First-principles data

Formula  Symmetry  observed  Functional  Calculated band gap [eV]
Te6S3O20  Pm  -  r²SCAN+D4  2.72
InBO3  C2  InBO3 (R-3c): band gap = 5.4 eV (powder)  G0W0 with spin-orbit coupling  5.36
ScZrRh2SbTe  P-4m2  -  HSE06  1.29
Mg2ZnO3  Pnma  -  HSE06  4.46